Simulation summary

At the HSE level, L21 Fe2TiSi shows a theoretical direct gap E_g^dir of 2.11 eV. When Fe2TiSi (full Heusler L2_1, Fm-3m) is measured, the band gap is 0.4 eV (film, 300 K, optical absorption).
According to the study of a defect (r2SCAN+rVV10, against HSE06's band edges), a sodium interstitial in monoclinic HgCd2Te3 (space group Cc) has a formation energy of the defect with the Fermi level at mid-gap, under growth conditions that favour it of 0.23 eV and a midgap interstitial formation energy E_form relative to the elemental phase of -1.32 eV.
According to r²SCAN, triclinic ordered Hf0.5Ti0.5O2 (space group P-1) (temperature: 300, carriers: electrons, doping: 19) has an n-type power factor anisotropy at 300 K (AMSET, best-axis peak over worst-axis value at the same doping) of 1.8, a peak n-type ZT at 300 K with an assumed lattice thermal conductivity of 0.32, an electron deformation potential of 1.2 eV, an ε_inf specified in the AMSET settings of 5.3, a static dielectric constant ε_s (AMSET input) of 24.3 and an effective energy of the polar optical phonons of 75 meV.
According to r²SCAN, orthorhombic YCu5Al7 (001) (space group Imm2) has a γ_surf of 1.4 J/m².
At the r2SCAN+rVV10 level, the (0001) surface plane of rhombohedral tin hexathiohypodiphosphate (Sn2P2S6) (space group R-3) shows an electron affinity E_ea calculated with a semilocal XC functional of 4.15 eV and a depth of the valence band maximum below the vacuum level in semilocal DFT of 5.81 eV.
According to r2SCAN+rVV10, Mg2CdZnO4 (space group I-42m) has a B_0 of 128 GPa.
According to r2SCAN+rVV10, rhombohedral Ti2CN (10-14) (space group R-3m) has a γ_surf of 1.9 J/m².
According to r2SCAN+D4, orthorhombic Si2Se (space group Cmcm) has an exfoliation energy per unit area of 15.1 meV/Å² and an exfoliation energy excluding the vdW contribution of 4.57 meV/Å².
According to r2SCAN+rVV10, Pt2Te3 (space group R-3m) has a V/N of 24 Å³ per atom. In experiments on it, the volume is 23.54 Å³/atom (diffraction).
At the r²SCAN level, tetragonal MgV2Ru3 (space group P4/mmm) shows a V/N of 14 Å³ per atom.
According to RPBE, orthorhombic ScTi4N5 (space group Immm) has a DFT-RPBE adsorption energy E_ads of O of -0.469 eV.
At the r2SCAN+rVV10 level, rhombohedral Ca3YTe4 (01-18) (space group R-3m) shows an E_vac − E_F of 2.8 eV.
According to r²SCAN, Pt15Sc16RhO56 (space group R-3m) (remark: the magnetic order is undecided) has a largest site-resolved magnetic moment of 0.51 μB and a magnetic polarization J of 0.01 T.
According to r²SCAN, Ba2LaCu2CoO7 (space group Pmmm) has a largest site-resolved magnetic moment of 2.02 μB, a magnetic polarization J of 0.00 T, a spin polarization ratio at the Fermi energy (absolute value) of 0.00 % and a ferromagnetic stabilization energy relative to the lowest competing magnetic order of -8 meV per magnetic atom.
According to DD-r2SCANH with spin-orbit coupling, AgHg2AlSe4 (space group I-42m) has an offset of the lowest direct gap above the band gap computed with DD-r²SCANH of 0.00 eV.
At the r²SCAN level, triclinic Cu13Ge2 (031) (space group P-1) shows an E_vac − E_F of 4.8 eV.
At the r²SCAN level, monoclinic La12Y11ScO24(O2)12 (space group Cm) shows an E_f of -3.1 eV atom⁻¹.
According to r²SCAN, tetragonal Rb2Ba6Sb5HO (space group I4/mcm) has a theoretical band gap of 1.1 eV.
At the r2SCAN+rVV10 level, trigonal AlSiCN (space group P3m1) shows a V/N of 10 Å³ per atom.
According to r²SCAN, hexagonal SmCdGa (20-21) (space group P-62m) has a γ_surf of 1.2 J/m².
At the HSE level, orthorhombic CuTaO3 (space group Cmcm) shows a smallest HSE06 direct gap between the first and second conduction bands near the band edge (up to 5 eV) of 0.15 eV.
At the r2SCAN+rVV10 level, orthorhombic CuPtPSe2 (space group Cmc21) shows an E_f of -0.4 eV atom⁻¹.
According to r2SCAN+rVV10, Ba2SmInSe5 (space group Cmc21) has a V/N of 30 Å³ per atom. In the lab, it shows a volume of 29.67 Å³/atom (153 K, diffraction).
According to HSE, triclinic MoZn16Sn15Sb16As16 (space group P1) has a theoretical band gap of 0.8 eV.
According to r2SCAN+rVV10, the (100) surface plane of orthorhombic sodium tetrachloroindate (NaInCl4) (space group Pbcn) has a γ_surf of 0.2 J/m².
According to r²SCAN, cubic Fe3CuN (space group Pm-3m) has a ρ of 7.48 g/cc, an energy relative to competing phases of 74 meV per atom, an E_coh per atom of 4.54 eV atom⁻¹ and a DOS at the Fermi level of 0.62 per eV per atom.
According to r2SCAN+rVV10, orthorhombic Cs2(NO2)(NO3) (space group Ima2) has an E_f of -1.1 eV atom⁻¹.
At the r2SCAN+U+rVV10 level, Ba16PbMn7I48 (space group P-1) shows an E_f of -1.7 eV atom⁻¹.
According to r²SCAN, rhombohedral Pt9Ag17Ge (space group R3m) has an E_f of -0.1 eV atom⁻¹.
At the r²SCAN level, cubic AgGe63 (space group P-43m) shows a ρ of 5.30 g/cc, an energy relative to competing phases of 31 meV per atom, an E_coh per atom of 3.83 eV atom⁻¹ and a DOS at the Fermi level of 0.16 per eV per atom.
At the LDA level, Hf2Ni (space group I4/mcm) shows an E_f of -0.4 eV atom⁻¹.
At the the study of adsorption in HSE06+D4 (starting from r2SCAN's structures) level, orthorhombic Nb2B3 (010) (space group Cmcm) shows a H adsorption energy (HSE06+D4) of -1.05 eV.